First-principles data

Mg3ZnO4 (space group Cmmm) (-0.8% uniaxial strain along [010]) was studied in PBEsol, where its E(ε) − E(0) equals 0.421 meV atom⁻¹ and its uniaxial stress (tension positive) equals -1.843 GPa.

Within PBE, Sr5Mn14B6C4 (space group Fmmm) is found to have a ΔH_f of 0.07 eV atom⁻¹.

rock-salt AgCl (space group Fm-3m) was studied in PET-MAD-S 1.6 (machine-learned potential), where its volume equals 21.4 Å3/atom. Experimentally, it has a volume of 21.33 Å³/atom (diffraction).

Hf2Zr4CB5 (space group P3m1) was studied in SevenNet-0 (machine-learned potential), where its lowest optical-branch frequency at the BZ center (negative for an imaginary mode) equals 74.04 cm⁻¹.

orthorhombic BaMn3O7 (space group Pmmn, orthorhombic) was studied in PBE+U, where its volume equals 15.3 Å3/atom.

Within MACE-MPA-0 (machine-learned potential), defect chalcopyrite HgAl2Se4 is found to have a volume of 27.0 Å3/atom. Experiment gives it a volume of 24.99 Å³/atom (diffraction).

monoclinic Zr3GeO8 (space group P2/m, monoclinic) was studied in rev-vdW-DF2 (remark: doubtful: it includes the strain energy of another functional's geometry), where its ΔH_f equals -3.13 eV atom⁻¹.

Within PBEsol, CsCl-type RhMg (space group Pm-3m) is found to have a Poisson's ratio (Hill) of 0.287, a longitudinal acoustic velocity (polycrystalline average) of 5.458 km s⁻¹, a transverse acoustic velocity v_T in polycrystalline form of 2.982 km s⁻¹ and a Debye temperature from elastic constants of 404.5 K.

Within PET-OMat-S (machine-learned potential), NbWSe4 (space group P-6m2) (remark: doubtful: it includes the strain energy of another functional's geometry) is found to have a ΔH_f of -0.66 eV atom⁻¹.

orthorhombic Ca2MnZn2Ga9 (space group C222, orthorhombic) was studied in PBE, where its ΔH_f equals -0.18 eV atom⁻¹.

Within PBE+D3(BJ), monoclinic HfSnCl8 (space group P2, monoclinic) (-4.5% strain applied along the [100] axis) is found to have a maximum first-shell bond length around hafnium of 2.672 Å and a mean strain normal to the load axis of 1.583 %.

monoclinic ZrNbO4 (space group P21/m, monoclinic) was studied in PBEsol (remark: doubtful), where its DOS within ~0.4 eV of E_F equals 0.541 states/eV per atom.

HfZrN2 (space group P-6m2) (on the lattice of HfTiN2) was studied in PBE, where its DOS within ~0.2 eV of E_F equals 0.234 states/eV per atom and its average band velocity magnitude at E_F equals 5.081 10⁵ m/s.

Within HSE06@PBE, orthorhombic In2GaP2As (space group Imm2, orthorhombic) is found to have a calculated minimum direct energy gap of 0.807 eV.

Within PBEsol, PdCuAl2 (space group P-3m1) is found to have a DOS within ~0.2 eV of E_F of 0.449 states/eV per atom and an average band velocity magnitude at E_F of 8.219 10⁵ m/s.

A two-dimensional crystal of CaCl2 (calcium chloride) (uniaxial strain of +3% in the sheet plane, transverse to the shortest primitive vector) was studied in HSE06@PBE, where its calculated minimum direct energy gap equals 7.647 eV.